DFT results

DFT (LDA) gives rutile ZnF2 (P42/mnm) (+3% uniaxial strain along [001]) a hole mass (harmonic mean over directions) of 2.979 m_e, an energy relative to the unstrained cell of 3.702 meV/atom and a uniaxial stress, positive in tension of 3.610 GPa.
TPSS predicts that VWN2 (Pmm2) has a density of states within about 0.2 eV of the Fermi level of 0.465 states/eV per atom.
DFT-PBE gives wurtzite GaP a calculated band gap of 1.45 eV. As measured, GaP (P63mc) has a band gap of 2.19 eV (nanostructure, film, 10 K, photoluminescence excitation).
DFT-PBEsol predicts that willemite-II Si3N4 (I-43d, No. 220) (pressurized to 4 GPa) has a lattice constant a of 6.426 Å, a density of 3.512 g/cm³, a mean distance to the nearest neighbour of 1.740 Å and a shortest distance from Si to another atom of 1.740 Å. Measurements on Si3N4 (amorphous) at ambient pressure find a density of 3.1 g/cm³ (298 K).
DFT-PBE predicts that SrPbHf2O6 (Pmm2) has a mean electron mass of 1.10 m_e.
DFT (r2SCAN) predicts that tetragonal MgHg4S5 (I-4, No. 82) (uniaxial [110] strain of +1.5%) has an energy relative to the unstrained cell of 0.612 meV/atom and a uniaxial stress, positive in tension of 0.548 GPa.
mBJ predicts that trigonal Zn2SeTe (P3m1, No. 156) has a mean electron mass of 0.20 m_e.
DFT-PBE gives WMoGe2Si2 (P4mm) (+1% uniaxial strain along [110]) a volume of 14.6 Å³/atom.
optB86b-vdW predicts that hexagonal TiO2 (P6222, No. 180) has a volume of 19.9 Å³/atom. As measured, TiO2 (P42/mnm) has a volume of 10.41 Å³/atom (diffraction).
DFT-PBE gives WC-type MoN an energy of formation of -0.53 eV/atom. Experiment gives MoN (phase not stated) a formation enthalpy of -17 kcal/mol.
DFT-PBE predicts that tetragonal BaSnO2 (P4mm, No. 99) (ε_biax = -0.75% in the (001) plane) has an energy relative to the unstrained cell of 0.404 meV/atom and a mean in-plane stress, positive in tension of -0.458 GPa.
DFT-PBEsol gives trigonal MgZnO2 (P3m1, No. 156) (ε_biax = +2% in the (0001) plane) a strain normal to the (0001) plane of -2.613 %.
DFT-PBE gives tetragonal Ge6SnSe7 (I4/mmm, No. 139) a density of 5.524 g/cm³, a mean distance to the nearest neighbour of 2.706 Å, a lattice constant a of 4.058 Å, a lattice constant c of 40.43 Å and a mean distance from the Ge site to its 6 nearest neighbours of 2.868 Å.
DFT-PBE gives CdZn3Te4 (P3m1) a hole mass (harmonic mean over directions) of 0.214 m_e.
MACE-MPA-0 (machine-learned potential) predicts that cubic IrAu (Pm-3m, No. 221) has a volume of 16.3 Å³/atom.
PBE+D3(BJ) predicts that hexagonal SiO2 (P6222, No. 180) (remark: doubtful: it includes the strain energy of another functional's geometry) has an energy relative to the P3221 structure of 10.43 meV/atom.
DFT-PBEsol predicts that γ-Li3PO4 (ε_biax = -2% in the (001) plane) has a volume of 9.6 Å³/atom. As measured, unstrained Li3PO4 (Pnma) has a volume of 9.83 Å³/atom (diffraction).
AM05 predicts that rhombohedral BiTiO3 (R3m, No. 160) has a density of states within about 0.2 eV of the Fermi level of 0.645 states/eV per atom.
DFT-PBEsol gives orthorhombic ZrNbSi2 (Pmmm, No. 47) (pressurized to 2.5 GPa) a lowest optical phonon at the zone centre (negative if imaginary) of 44.58 cm⁻¹.
DFT (LDA) gives zinc-blende GaSb (F-43m, No. 216) (remark: doubtful: the gap is so narrow that the bands may be crossed or inverted) a calculated smallest direct gap of 0.073 eV. Measurements on GaSb (F-43m) find a band gap of 0.81 eV (zincblende, 4 K).
DFT-PBEsol predicts that cubic Li6NBr3 (Fm-3m, No. 225) (pressurized to 4 GPa) has a volume of 15.7 Å³/atom. Experimentally, Li6NBr3 (Fm-3m) at ambient pressure has a volume of 17.59 Å³/atom (diffraction).
rev-vdW-DF2 gives rhombohedral Pb3ZnSSe3 (R3m, No. 160) a hole mass (harmonic mean over directions) of 0.547 m_e, an elastic constant C11 of 40.61 GPa, an elastic constant C12 of 21.81 GPa, an elastic constant C13 of 21.64 GPa and an elastic constant C33 of 70.22 GPa.
DFT-PBE predicts that a sheet of Al2SeS has a calculated smallest direct gap of 2.706 eV.
DFT-PBEsol gives Ca4P2O (I4/mmm) (on the lattice of Ca4As2O) a bulk modulus of 54 GPa.